Computed values

HSE06 gives I9Sb3Sc2Te3 (space group P31m, No. 157) a computed minimum direct energy gap of 1.97 eV. r2SCAN gives RbNaNiO3 (space group C2/c) a computed minimum direct energy gap of 0.93 eV. HSE06 predicts that InKSe2 (space group I4/mcm, No. 140) has a computed minimum direct energy gap of 2.73 eV. In experiments on InKSe2 (C2/c), the optical gap is 2.71 eV (at an unstated temperature, from a Tauc plot of absorption, on a film). HSE06 predicts that CaI3K (space group Cmcm, No. 63) has a computed minimum direct energy gap of 4.77 eV.